First-principles data

r2SCAN+rVV10 gives Na2AgMoCl6 (P-31c) an enthalpy of formation of -1.48 eV atom⁻¹.
In experiments on Mg4Ir7As6 (Im-3m), the volume is 15.53 Å³/atom (diffraction). r2SCAN gives Mg₄Ir₇As₆ (Im3̄m, cubic) a mean atomic volume of 15.7 Å3/atom.
r2SCAN predicts that La3GdNi4 (P3m1) has a shear modulus of 9 GPa and a Young's modulus (Y) of 25 GPa.
r2SCAN predicts that Er₂MnN₃ (Immm, orthorhombic) (remark: 4f levels left out) has a calculated E_gap of 0.11 eV.
r2SCAN predicts that La3YMg2Te2Se6 (P21/c) has a net magnetic moment μ of 0.00 μB per atom.
r2SCAN predicts that Ta₂Mn₂Co₃NiSb₄ (C2, monoclinic) has an enthalpy of formation of -0.30 eV atom⁻¹.
r2SCAN+rVV10 predicts that a (112̄0) slab of BaSnF₆ (R3̄, rhombohedral) (against: Si) has an ionization potential (semilocal DFT) of 9.99 eV and an electron affinity Eea calculated with a semilocal XC functional of 3.64 eV.
the study of doping limits (r2SCAN+rVV10, against HSE06's band edges) predicts that Li₃Mg₂Al₇Sb₄Te₈ (P1, triclinic) has a p-type Fermi level limit above Ev of 0.93 eV, an n-type doping limit below the conduction band minimum of 0.61 eV and a lesser of the p-type doping limit above EV and the n-type doping limit below EC of 0.61 eV.
r2SCAN predicts that a (101) slab of L10 FePd has an E_surf of 1.79 J m⁻².
r2SCAN gives a (021) slab of BaZnO₂ (Cmcm, orthorhombic) a ΔE_ads of undissociated H₂ at the r²SCAN level of -0.14 eV.
PET-MAD corrected by r2SCAN+U, by classical dynamics gives BaCdO₂ (P3₁21, trigonal) (element: O, temperature: 1200, vacancies: 2) a base-10 logarithm of the oxygen tracer diffusivity D* (or its upper bound) at 1200 K and 2% vacancies on the O sublattice, by MD using a DFT-corrected machine-learning potential of -6.31 cm²/s and a log σ_ion (or upper bound) for O at T = 1200 K and 2% O-site vacancy concentration of -0.67 log₁₀ of S/cm.
r2SCAN+rVV10 predicts that Y₂Ge₃Te₆ (C2/m, monoclinic) has an enthalpy of formation of -0.72 eV atom⁻¹.
r2SCAN predicts that K₂Zn₁₃Te₁₄ (P4̄m2, tetragonal) has a calculated E_gap of 1.50 eV.
a learned potential, harmonic, on a structure that the potential relaxed and DFT didn't predicts that Sr6Mg2Cd12GeAs14 (P-3) (element: Ge) has a frequency of the softest zone-centre optic mode with a machine-learning interatomic potential (negative when imaginary) of -49 cm-1, a highest Γ-point phonon frequency without LO-TO splitting (machine-learning potential) of 264 cm-1, a lowest phonon frequency at cell-doubling wavevectors from a machine-learning potential (negative if imaginary) of -62 cm-1, an imaginary soft-mode frequency from an ML potential (most negative value, 0 if none) of -62 cm-1 and a phonon ω_max (MLIP) of 268 cm-1.
r2SCAN+rVV10 predicts that interstitial H in KNaCdTe2 (Cmc21) has a binding energy of a single interstitial H atom of -1.78 eV and a volume occupied by a single inserted H atom of 0.3 Å^3.
HSE06 predicts that SnHPO₃ (Cc, monoclinic) has a calculated direct gap Eg^dir of 4.86 eV and a calculated band gap including spin-orbit coupling of 4.57 eV.
r2SCAN gives TaNbO₅ (P2₁/m, monoclinic) a shear modulus of 60 GPa and a Young's modulus (Y) of 163 GPa.
r2SCAN+rVV10 gives CsSc₁₆Hf₁₂B₆S₂₄ (P6̄m2, hexagonal) an elongation of the Wulff shape of 1, a Wulff area fraction of the main facet family of 64 % and an ECS sphericity of 0.69.
r2SCAN predicts that a (010) slab of BaY₄Ge₅ (Cmcm, orthorhombic) has an E_surf of 0.22 J m⁻².
band alignment in G0W0 (on r2SCAN's bands) predicts that a (010) slab of Ga₂P₂HCl (Pmn2₁, orthorhombic) has a G0W0 ionization potential of 7.44 eV and an electron affinity χ of the lowest-energy surface from G_0W_0 of 4.22 eV.
HSE06 gives SrAl₂Ge₂O₈ (P3̄, trigonal) a calculated direct gap Eg^dir of 5.86 eV, a density ρ of 3.61 g/cc and a formation energy ΔEcp relative to the most competing phases of -14 meV/atom.
HSE06 gives Ge₃N₄ (I4̄3d, cubic) a mean atomic volume of 11.2 Å3/atom.
r2SCAN gives the helium interstitial in ScRh₃Ge₂ (P6₃/mmc, hexagonal) a binding energy of a single interstitial He atom of -2.73 eV, a volume occupied by a single inserted He atom of 7.5 Å^3 and a difference in total cell magnetic moment (with minus without one interstitial He atom) of 0.00 Bohr magnetons.
r2SCAN+D4 predicts that TaTe₂ (C2/m, monoclinic) has an area-normalized exfoliation energy of 26.7 meV Å⁻² and an exfoliation energy excluding the vdW contribution of 13.0 meV Å⁻².
r2SCAN gives K₈HfMo₆O₂₄ (P2₁/c, monoclinic) a density ρ of 3.49 g/cc, a formation energy ΔEcp relative to the most competing phases of -6 meV/atom and an atomization energy per atom of 5.34 eV atom⁻¹.
In experiments on InS (orthorhombic, Pnnm), the density is 5.2 g/cm³ (298 K). r2SCAN+rVV10 predicts that InS (P6₃/mmc, hexagonal) has a density ρ of 4.61 g/cc, a formation energy ΔEcp relative to the most competing phases of 13 meV/atom and an atomization energy per atom of 3.55 eV atom⁻¹.
HSE06 gives Mg₃WO₆ (Ia3̄, cubic) a calculated direct gap Eg^dir of 4.94 eV and a calculated band gap including spin-orbit coupling of 4.74 eV.
HSE06 gives AgAlBr4 (I-4) a calculated direct gap Eg^dir of 4.61 eV.
r2SCAN+U gives Ce₈Pt₂ZrO₂₀ (P1, triclinic) a net magnetic moment μ of 0.00 μB per atom.
Experimentally, Fe2O3 (R-3c) has a density of 5.1 g/cm³ (293 K). r2SCAN+U predicts that Fe2O3 (Cmc21) has a density ρ of 3.33 g/cc and a formation energy ΔEcp relative to the most competing phases of 145 meV/atom.
r2SCAN+rVV10 gives Sb₂TeSe₂ (R3̄m, rhombohedral) a density ρ of 6.05 g/cc, a formation energy ΔEcp relative to the most competing phases of 48 meV/atom and an atomization energy per atom of 2.87 eV atom⁻¹.
r2SCAN gives the (110) surface of PbIn2O5 (Cmcm) an E_surf of 0.74 J m⁻².